First-principles data

Formula  Space group  Case  Functional  Remark  Result  expt.
Nb₃Te₂ (niobium telluride)  I4/mmm, #139  +1% equibiaxial strain in (001)  MN15-L  -  mean density of states in a window of roughly ±0.2 eV centred on EF 0.486 states/eV per atom  -
Ti4C3  R3m  on the lattice of Mo4C3  DFT-LDA  -  mean density of states in a window of roughly ±0.2 eV centred on EF 0.451 states/eV per atom  -
YRe₂Ga₂C (yttrium rhenium gallium carbide)  P4/mmm, #123  lattice parameters set to YMn₂Ga₂C values  DFT (PBEsol)  without LO-TO splitting  highest optical phonon frequency at Γ 891 cm^-1  -
Li₂In intermetallic  I4/mmm, #139  -  rSCAN  -  average volume per atom 18 Å³ per atom  -
Sr₂GeN₂F₂  P3̄m1, #164  -  DFT (PBEsol)  -  ΔHf -1.8 eV/atom  -
manganese tetraboride  Pnnm, #58  -  HSE06 hybrid DFT  -  average volume per atom 7 Å³ per atom  MnB4 (C2/m): volume 7.33 Å³/atom (diffraction)
PdAu7  Fm-3m  -  DFT (PBEsol)  -  lowest zone-center optical phonon frequency (negative if imaginary) 61.52 cm^-1  -
HfNb₂C₂ (hafnium niobium carbide)  Immm, #71  -  r2SCAN+SOC  -  ΔHf -0.8 eV/atom  -
KAuH₂ (potassium gold hydride)  R3̄m, #166  -  PBEsol+D3  -  direction-averaged hole mass mh (harmonic mean) 0.672 m_e  -
KLiAl₂Si₂ (potassium lithium aluminum silicide)  P4mm, #99  -  HSE06 hybrid DFT  -  calculated bandgap 0.0 eV  -
TaCu2  P6/mmm  -  HSE06 hybrid DFT  -  c13 86.32 GPa; c33 420.6 GPa; c44 52.17 GPa; Poisson's ratio νH in the Hill approximation 0.291; longitudinal sound velocity vl (polycrystalline) 4.839 km/s; polycrystalline transverse sound velocity 2.629 km/s  -
InAl2P2As  Imm2  -  r2SCAN meta-GGA  -  lowest zone-center optical phonon frequency (negative if imaginary) 86.64 cm^-1; mean κ_lat (T = 300 K) 28.97 W/m-K; lattice thermal conductivity (κxx + κyy + κzz)/3 at 300 K with one isotope per element 29.02 W/m-K  -
Ca2ZnNiRu  Cm  -  r2SCAN meta-GGA  -  calculated bandgap 0.0 eV  -
ZrNiSi  C2/m  -  HSE03  -  calculated bandgap 0.0 eV  -
Au4Ge4BiSb3  P3m1  -  r2SCAN meta-GGA  -  average volume per atom 22 Å³ per atom  -
antimony trisulfide  P1̄, #2  -  rVV10  -  ΔHf -0.3 eV/atom  Sb2S3 (phase not stated): formation enthalpy -33.9 kcal/mol, or -0.294 eV/atom (lilac form; from rhombic S)
TiPtS3Se  P3m1  +1.6% biaxial strain in the (0001) plane  HSE06+D3(BJ)  -  calculated bandgap 0.5 eV  -
Ag₅Ge (silver germanide)  C2/m, #12  -  HSE06 hybrid DFT  -  average volume per atom 18 Å³ per atom  -
Gd₂MnFe₂ intermetallic  Immm, #71  -  MACE-MPA-0 (machine-learned potential)  doubtful: it relaxed to a cell whose proportions differ from the given one's by over 8%  ΔHf 0.0 eV/atom  -
NbRuB (niobium ruthenium boride)  P6̄2m, #189  -  MACE-MPA-0 (machine-learned potential)  without LO-TO splitting  highest optical phonon frequency at Γ 506 cm^-1  -
TiSi3C4  Pmm2  -  r2SCAN-L  -  calculated bandgap 1.5 eV  -
Y₁₀PN  P2/m, #10  -  DFT (PBEsol)  -  a 6.288 Å; unit cell dimension b 3.574 Å; unit-cell edge length c 14.92 Å; mass per unit volume 4.673 g/cc; avg. NN distance rNN 2.985 Å; ∠(a, c) of the conventional cell 98.30 deg  -
NbZn2Ga  P4/mmm  -  PET-OMat-S (machine-learned potential)  -  average volume per atom 15 Å³ per atom  -
Ir₂NiSi₆ (iridium nickel silicide)  P3̄m1, #164  -  mBEEF  -  average volume per atom 14 Å³ per atom  -
YFeB₂O₆  R3̄, #148  -  HSE06 hybrid DFT  not the ground state  calculated bandgap 3.8 eV  -
Ti₄ZrRh intermetallic  P4/mmm, #123  lattice parameters set to Hf₄ZrRh values  HSE06 hybrid DFT  -  mean density of states in a window of roughly ±0.2 eV centred on EF 0.752 states/eV per atom  -
MgHfZnGa  Pmmm  +1.5% biaxial strain in the (010) plane  mBEEF  -  average volume per atom 18 Å³ per atom  -
Fe₃Ni₅ intermetallic  P2/m, #10  -  DFT (PBEsol)  -  average volume per atom 11 Å³ per atom  -
Zr2NbCo2  Immm  +3.6% biaxial strain in the (001) plane  DFT (PBEsol)  -  calculated bandgap 0.0 eV  -
YTaGa  P4/nmm  on the lattice of ScTaGa  WC  -  calculated bandgap 0.0 eV  -
Ag8CuNi  Cmmm  +3% biaxial strain in the (001) plane  HSE06 hybrid DFT  -  average in-plane stress (tensile positive) 2.243 GPa  -
Sr₆Si₂N  Fm3̄m, #225  -  r2SCAN meta-GGA  -  mean density of states in a window of roughly ±0.2 eV centred on EF 0.554 states/eV per atom  -